DFT results

TiB (titanium monoboride) in P21/m by hybrid DFT (HSE06) -> calculated Eg 0.00 eV [experiment: TiB (Pnma): band gap 0 eV (a metal, no gap)]
CuTlSe in P4/nmm by TM (remark: doubtful: it includes the strain energy of another functional's geometry) -> formation enthalpy -0.21 eV atom⁻¹ [experiment: formation enthalpy -81.37 kJ/mol, or -0.2811 eV/atom (298 K, EMF of cells with a Cu+ solid electrolyte)]
Au3Pt in C2/m, -1.2% (001) biaxial strain by DFT (PBEsol) -> lowest zone-centre optic mode frequency (negative when imaginary) 70.45 cm⁻¹
Au2VTi5 in P-4m2 by hybrid DFT (HSE06) -> calculated Eg 0.00 eV